DFT results

[PBEsol] antifluorite Na2Se (space group Fm-3m): cell parameter a = 6.773 Å [experiment: a = 6.809 Å (diffraction)]
[BLYP] C15 HfZn2: magnetic moment = 0.19 μ_B/atom
[BEEF-vdW] rutile manganese(II) fluoride (remark: in its own antiferromagnetic order): magnetic moment = 0.00 μ_B/atom
[HSE06] alpha-strontium metatantalate, on the r2SCAN structure: calculated band gap = 4.83 eV [experiment: band gap = 4.4 eV (powder, diffuse-reflection absorption spectroscopy)]
[PBE] rock-salt calcium telluride: cell parameter a = 6.399 Å [experiment: a = 6.345 Å (rocksalt)]
[revPBE] braunite (Mn7SiO12): G (polycrystalline average) = 64.2 GPa, tensile modulus (isotropic) = 169 GPa, ν_iso = 0.318, single-crystal elastic constant C11 = 227 GPa, single-crystal elastic constant C12 = 110 GPa, single-crystal elastic constant C13 = 114 GPa
[PBE0] V6O13 (hexavanadium tridecaoxide) (space group C2/m): magnetic moment = 0.21 μ_B/atom
[rVV10] YAg2 (space group I4/mmm): E_form = -0.35 eV/atom [experiment: formation enthalpy = -79.8 kJ/mol (high-temperature direct synthesis calorimetry)]
[r2SCAN-L] CsSmCdSe3 (space group Cmcm): mean atomic volume = 32.7 Å^3/atom [experiment: volume = 31.66 Å³/atom (153 K, diffraction)]
[r2SCAN+D4] calomel (mercurous chloride): E_form = -0.74 eV/atom [experiment: formation enthalpy = -63.3 kcal/mol for Hg2Cl2 (298 K)]
[revPBE+D3] NiWO4 (space group P2/c) (remark: D3 may have made this false; the highest of several in any direction): Γ-point LO phonon wavenumber = 830 1/cm
[BEEF-vdW, with its ensemble's spread] A15 Cr3Ga (space group Pm-3n): E_form = 0.00 eV/atom [experiment: formation enthalpy = -47.1 kJ/mol (give or take 0.019, by high-temperature direct synthesis calorimetry)]